Computed values

Q: What does LDA give for the (100) surface of stishovite (SiO2) (P42/mnm) (10.6 Å film)?
A: The E_surf is 1.74 J m⁻².
As measured, SiO2 (amorphous) has a mean surface energy of 0.259 J/m² (296 K, surface in air, HF solution calorimetry).

Q: What does PBE give for an As-for-C substitution (site 2 of 3) in Si4C3Ge (Cm) (doped with 8.33% arsenic)?
A: The DOS within ~0.4 eV of E_F is 0.098 states/eV per atom.

Q: What does r2SCAN+D3(BJ) give for TaWMo2S8 (Cm)?
A: The DOS within ~0.4 eV of E_F is 0.243 states/eV per atom.

Q: What does PBE give for ZrTiO4 (P2/c)?
A: The formation energy from the elements is -3.28 eV per atom.
As measured, ZrTiO4 (orthorhombic alpha-PbO2 type, disordered, Pbcn) has a formation enthalpy of -2015 kJ/mol (powder, 298 K, oxide-melt solution calorimetry with tabulated oxide enthalpies).

Q: What does PBEsol give for the (010) surface plane of SnSiO4 (P21/c) (9.1 Å slab)?
A: The mean nearest-neighbor separation is 1.791 Å, the distance between the top and bottom atomic planes of the slab is 8.754 Å and the shortest nearest-neighbor distance is 1.685 Å.

Task: estimate the LDA result for neutral interstitial N in GeSi5N8 (I-4) (supercell of 28 atoms).
Answer: net spin magnetic moment per cell 1 Bohr magnetons and max. atomic spin moment m_s 0.436 Bohr magnetons

Q: What does PBE give for Cd2SeS (P-4m2)?
A: The volume is 27.9 Å³/atom.

Q: What does rev-vdW-DF2 give for a two-dimensional structure of graphite (C) (P63/mmc) (layer count 2) (remark: without LO-TO splitting)?
A: The highest-frequency Γ mode without LO–TO splitting is 1571 cm^-1.

Task: estimate the r2SCAN result for a Sn-for-Ge substitution (next to 4 Ge) in Ge2Si (I-4m2) (site fraction 1/20).
Answer: lattice constant a 3.969 Å, cell parameter along the c axis 16.85 Å, mean dopant–neighbour distance over the 4 closest atoms 2.584 Å and ΔV/V (per-atom volumes) 1.632 %

Q: What does LDA give for the (10-10) surface plane of cinnabar-type HgSe (P3121) (13.5 Å slab)?
A: The electron affinity χ is 5.00 eV.

Task: estimate the PBE result for the (010) surface plane of TiPtSi2 (Pmc21) (14.0 Å slab).
Answer: mean nearest-neighbor separation 2.424 Å, distance between the top and bottom atomic planes of the slab 13.50 Å and shortest nearest-neighbor distance 2.364 Å

Task: estimate the PBE result for the (010) surface plane of TiIrO4 (Cmmm) (6.4 Å slab).
Answer: DOS within ~0.2 eV of E_F 0.613 states/eV per atom

Q: What does r2SCAN give for a neutral Zn-on-Mg antisite (site 4 of 4) in Mg7ZnO8 (Cmmm) (supercell of 64 atoms)?
A: The average outward displacement of the defect's nearest neighbors is 0.024 Å and the largest displacement magnitude among host-lattice atoms is 0.026 Å.

Task: estimate the r2SCAN result for the (11-20) surface plane of Cd5S3SeTe (R3m) (6.4 Å slab).
Answer: ionization potential (IP) 5.86 eV

Task: estimate the PBE result for CaZrO3 (Imma).
Answer: formation energy from the elements -3.31 eV per atom
Experiment gives CaZrO3 (Pnma) a formation enthalpy of -1776 kJ/mol, or -3.682 eV/atom (powder, 298.15 K, hydrofluoric acid solution calorimetry).

Task: estimate the r2SCAN result for the (11-20) surface plane of AlB2-type ZrB2 (7.9 Å slab).
Answer: mean nearest-neighbor separation 2.013 Å, distance between the top and bottom atomic planes of the slab 6.498 Å and shortest nearest-neighbor distance 1.719 Å

Task: estimate the PET-OMat-S (machine-learned potential) result for CaCuP (P63/mmc).
Answer: formation energy from the elements -0.88 eV per atom

Q: What does optB86b-vdW give for Sn3Si4Ge (R3) (remark: doubtful: it includes the strain energy of another functional's geometry)?
A: The formation energy from the elements is 0.26 eV per atom.

Q: What does PET-MAD-S 1.6+D3(BJ) (machine-learned potential) give for AgBr (F-43m)?
A: The volume is 29.8 Å³/atom.
In the lab, AgBr (Fm-3m) shows a volume of 24.04 Å³/atom (diffraction).

Q: What does PBE give for a P-for-C substitution in hexagonal WC (P-6m2) (+0.5% (0001) epitaxial strain, dopant fraction 1/18)?
A: The DOS within ~0.4 eV of E_F is 0.135 states/eV per atom.

Task: estimate the r2SCAN result for an Al-for-Si substitution in NbSiC2 (P63mc) (site fraction 1/8) (remark: doubtful: it includes the strain energy of another functional's geometry).
Answer: substitutional energy -0.44 eV

Q: What does PBE give for the (100) surface plane of HgTeWO6 (P-421m) (8.0 Å slab)?
A: The mean nearest-neighbor separation is 1.873 Å, the distance between the top and bottom atomic planes of the slab is 7.745 Å and the shortest nearest-neighbor distance is 1.740 Å.

Q: What does r2SCAN+SOC give for the (110) surface of TiZrN2 (P4/mmm) (8.8 Å film) (remark: doubtful)?
A: The work function Φ is 2.13 eV.

Task: estimate the PBEsol result for a neutral Al interstitial in Ga3AlP2As2 (P3m1) (32-atom cell).
Answer: largest displacement magnitude among host-lattice atoms 2.526 Å